{"compound": "Na1 O4 Rb1 Zn3", "space_group": "Cm", "method": "r2SCAN", "atomic volume [Å³/atom]": 13.7}
{"compound": "As2 Ba1 Cu4", "space_group": "R-3m", "method": "r²SCAN+rVV10", "atomic volume [Å³/atom]": 17.6, "expt.": "volume 18.09 Å³/atom (diffraction)"}
{"compound": "LiCrP2O7 (lithium chromium diphosphate)", "space_group": "C2", "method": "r²SCAN+U", "atomic volume [Å³/atom]": 10.3, "expt.": "LiCrP2O7 (P21): volume 11.33 Å³/atom (295 K, diffraction)"}
{"compound": "K1 Tb1 Te3 Zn1", "space_group": "Cmcm", "method": "r²SCAN+rVV10", "atomic volume [Å³/atom]": 32.4}
{"compound": "Na2 P1 Pd6", "space_group": "Fm-3m", "method": "r2SCAN", "atomic volume [Å³/atom]": 16.4}
{"compound": "O5 Ta1 V1", "space_group": "P212121", "method": "r²SCAN+rVV10", "atomic volume [Å³/atom]": 15.9, "expt.": "O5 Ta1 V1 (Pnma): volume 16.19 Å³/atom (diffraction)"}
{"compound": "S2 Sb1 Sc4", "space_group": "Cmcm", "method": "r²SCAN+rVV10", "atomic volume [Å³/atom]": 20.2}
{"compound": "ScAlO3 perovskite", "space_group": "Pnma", "method": "HSE06", "atomic volume [Å³/atom]": 9.2, "expt.": "volume 9.30 Å³/atom (293 K, diffraction)"}
{"compound": "Sc5SeS4", "space_group": "R-3m", "method": "r2SCAN", "atomic volume [Å³/atom]": 18.2}
{"compound": "Al4 As4 Cd1 S1", "space_group": "P1", "method": "r2SCAN", "atomic volume [Å³/atom]": 23.1}
{"compound": "Mg3 S1 Te2", "space_group": "Cc", "method": "r²SCAN+rVV10", "atomic volume [Å³/atom]": 29.3}
{"compound": "DyInO3", "space_group": "Pnma", "method": "r2SCAN", "atomic volume [Å³/atom]": 12.9}
{"compound": "Cr1 Ta2", "space_group": "I4/mmm", "method": "r²SCAN+rVV10", "atomic volume [Å³/atom]": 15.7}
{"compound": "Ag1 Ga1 S4 Sn1", "space_group": "I-4", "method": "r²SCANh", "atomic volume [Å³/atom]": 24.2}
{"compound": "Sm2Ga2Te", "space_group": "R-3m", "method": "rev-vdW-DF2", "atomic volume [Å³/atom]": 25.2}
{"compound": "Bi2 Pb1 Se4", "space_group": "R-3m", "method": "rev-vdW-DF2", "atomic volume [Å³/atom]": 29.1}
{"compound": "K2 S5 Sn2", "space_group": "C2/c", "method": "r²SCAN+rVV10", "atomic volume [Å³/atom]": 26.1}
{"compound": "Al4 Sc1 Ta2", "space_group": "I4/mmm", "method": "r2SCAN", "atomic volume [Å³/atom]": 17.6}
{"compound": "LaGe", "space_group": "Cmcm", "method": "r2SCAN", "atomic volume [Å³/atom]": 27.0}
{"compound": "Be1 Cu2 Ge1 S4", "space_group": "I-4", "method": "r²SCANh", "atomic volume [Å³/atom]": 17.1}
{"compound": "LuPd2Si", "space_group": "Pnma", "method": "r2SCAN", "atomic volume [Å³/atom]": 16.9}
{"compound": "HfS3 (hafnium trisulphide)", "space_group": "P21/m", "method": "r²SCAN+rVV10", "atomic volume [Å³/atom]": 20.4}
{"compound": "O9 Ta3 Y1", "space_group": "P21/m", "method": "r²SCAN+rVV10", "atomic volume [Å³/atom]": 12.2}
{"compound": "Li5Au6Ge", "space_group": "Immm", "method": "r2SCAN", "atomic volume [Å³/atom]": 15.2}
{"compound": "elpasolite Rb2KGaF6", "space_group": "Fm-3m", "method": "r2SCAN", "atomic volume [Å³/atom]": 17.0}
{"compound": "TaFeP", "space_group": "Pnma", "method": "r2SCAN", "atomic volume [Å³/atom]": 12.4}
{"compound": "Pb4Zr3TiO12 (PZT 75/25)", "space_group": "Pm", "method": "r2SCAN", "atomic volume [Å³/atom]": 14.2}
{"compound": "Ge1 S4 Sn1", "space_group": "P2/m", "method": "vdW-DF3-opt2", "atomic volume [Å³/atom]": 21.2}
{"compound": "alpha-tungstia", "space_group": "P4/nmm", "method": "HSE06", "atomic volume [Å³/atom]": 13.9, "expt.": "volume 13.83 Å³/atom (diffraction)"}
{"compound": "WC-type ZrSe", "space_group": "P-6m2", "method": "PBEsol", "atomic volume [Å³/atom]": 19.4}
{"compound": "CoIn2Si2", "space_group": "C2/m", "method": "r2SCAN", "atomic volume [Å³/atom]": 17.4}
{"compound": "Ag1 Au1 K2", "space_group": "Cmcm", "method": "r2SCAN", "atomic volume [Å³/atom]": 30.1}